DFT results

| Crystal | Space group | Method | Result | lab value |
|---|---|---|---|---|
| YFe3 | R-3m, rhombohedral | r2SCAN0 | spin moment at the Y site 0.67 Bohr magnetons; spin moment at the Fe site 3.36 Bohr magnetons | ordered moment = 1.77 μB (polycrystal, for Fe, 2 K, mean over Fe sites) |
| C15 YFe2 | - | DFT (r2SCAN) | spin moment at the Y site 0.56 Bohr magnetons; spin moment at the Fe site 2.58 Bohr magnetons | ordered moment = 1.77 μB (MgCu2 type, for Fe) |
| Y2Fe14B | P42/mnm, tetragonal | B3LYP | spin moment at the Y site 0.45 Bohr magnetons; spin moment at the Fe site 3.08 Bohr magnetons; spin moment at the B site 0.30 Bohr magnetons | ordered moment = 2.25 μB (for Fe, 16k2 site, neutron diffraction) |